At the PET-OMat-S (machine-learned potential) level, aragonite calcium carbonate [Pnma] shows a volume of 12 Å³ per atom. In experiments on it, the volume is 11.35 Å³/atom (diffraction). According to r2SCAN meta-GGA, monoclinic Ru2AgNi3 [Pm] has a magnetic moment of 0.9 μB per atom. At the HSE06 hybrid DFT level, the (001) surface of IrBiSe [P213] (9.4 Å film) shows an electron affinity of 4.4 eV. According to r2SCAN+D3(BJ), As substituting for S (next to 1 Mo and 2 Re) in NbMo2ReS8 [Pmm2] (1 in 16) has a substitution energy of 0.4 eV. According to SevenNet-0 (machine-learned potential), monoclinic Ca2RuRhO6 [C2/m] has a volume of 11 Å³ per atom. At the HSE12s level, orthorhombic K2Ag2GeS4(001) [Fddd] (10.4 Å film) shows a calculated band gap of 3.3 eV. At the r2SCAN meta-GGA level, the As(P) defect in orthorhombic NaHgPO4 [Cmcm] (1 in 4) shows a lattice constant a of 5.910 Å, a lattice constant b of 9.454 Å, a lattice constant c of 6.504 Å, a mean distance from the doped site to its 4 nearest neighbours of 1.690 Å and a change in volume per atom of 2.154 %. At the DFT (PBEsol) level, hexagonal Mn5Ni [P-62m] (remark: without LO-TO splitting) shows a highest zone-center phonon of 303 cm⁻¹.